K2FeGe3Se8 (P21)
functional: r²SCAN+D4
remark: in its own antiferromagnetic order
net magnetic moment μ: 0.00 μ_B/atom

C15 Fe<sub>2</sub>Lu (Fd-3m)
functional: vdW-DF2
net magnetic moment μ: 1.03 μ_B/atom
experiment: saturation moment per atom = 0.99 μB (4.2 K, saturation magnetization)